hybrid DFT (HSE06) run on monoclinic AgGaSe2O8 (C2/m), uniaxial strain ∥ [001]: +1.2% finished: volume = 14.3 Å³/atom
DFT (r2SCAN) run on tetragonal In2B3N5 (I-4m2), at 2 GPa finished: volume = 9.0 Å³/atom
EAM (force field) run on tetragonal intermetallic Ag4Al3 (I4mm), biaxial ε_∥ = -1.2%, (001) plane finished: volume = 16.7 Å³/atom
DFT (r2SCAN) run on chalcopyrite AgGaS2 (I-42d), -1.6% biaxial strain in the (110) plane finished: volume = 21.1 Å³/atom; vs experiment: unstrained AgGaS2 (I-42d): volume = 21.15 Å³/atom (diffraction)
DFT (r2SCAN) run on rhombohedral intermetallic Pt3Cu2 (R-3m), at 20 GPa finished: volume = 13.0 Å³/atom
MACE-MPA-0 (machine-learned potential) run on rhombohedral Ti2Si5C7 (R3m) finished: volume = 11.3 Å³/atom
DFT (PBEsol) run on cubic CsCdCl3 (Pm-3m) finished: volume = 28.1 Å³/atom; vs experiment: volume = 28.12 Å³/atom (diffraction)
DFT (r2SCAN) run on PbMgSn2S4 (Cmmm) finished: volume = 23.3 Å³/atom
DFT (PBEsol) run on Ag5Ge (C2/m) finished: volume = 16.7 Å³/atom
DFT-LDA run on cubic intermetallic CrIr7 (Fm-3m) finished: volume = 13.5 Å³/atom
DFT (r2SCAN) run on tetragonal hafnium zirconium titanium oxide (HfZr2TiO8) (I4/mmm) finished: volume = 10.5 Å³/atom
DFT (PBEsol) run on SiO2 (I41/amd), started as I41/amd finished: volume = 20.1 Å³/atom; vs experiment: SiO2 (P3121): volume = 12.62 Å³/atom (diffraction)
DFT (PBEsol) run on Pt8Cu (I4/mmm) finished: volume = 14.7 Å³/atom
DFT (r2SCAN) run on Mn3GeTe4 (I-42m) (remark: not the ground state) finished: volume = 33.3 Å³/atom
DFT (r2SCAN) run on tetragonal lanthanum iron nitride (La3Fe2N6) (I4/mmm) finished: volume = 13.6 Å³/atom
DFT (PBEsol) run on orthorhombic scandium manganese silicide (ScMnSi) (Pnma) finished: volume = 15.0 Å³/atom
DFT (r2SCAN) run on rhombohedral Cd5Zn2Se2Te5 (R3m), uniaxial strain ∥ [0001]: +0.8% finished: volume = 31.6 Å³/atom
SevenNet-0 (machine-learned potential) run on monoclinic MgIn2Se2Te2 (C2) finished: volume = 33.0 Å³/atom
EAM (force field) run on rhombohedral intermetallic FePd2Au (R-3m) finished: volume = 14.6 Å³/atom
rigid-ion Morse (force field) run on trigonal calcium strontium scandium oxide (CaSrSc4O8) (P-31m) finished: volume = 17.3 Å³/atom
optB88-vdW run on phenanthrene (C14H10), at 1.5 GPa finished: volume = 8.5 Å³/atom; vs experiment: C14H10 (P21) at ambient pressure: volume = 10.09 Å³/atom (diffraction)
MACE-MPA-0 (machine-learned potential) run on trigonal barium calcium rhodium oxide (Ba3CaRh2O8) (P-3m1) finished: volume = 17.4 Å³/atom
MACE-MPA-0 (machine-learned potential) run on hexagonal barium cobalt silicide (BaCo2Si) (P6_3/mmc) finished: volume = 20.5 Å³/atom
MACE-MPA-0 (machine-learned potential) run on zircon-type GdVO4 finished: volume = 14.3 Å³/atom; vs experiment: volume = 13.63 Å³/atom (diffraction)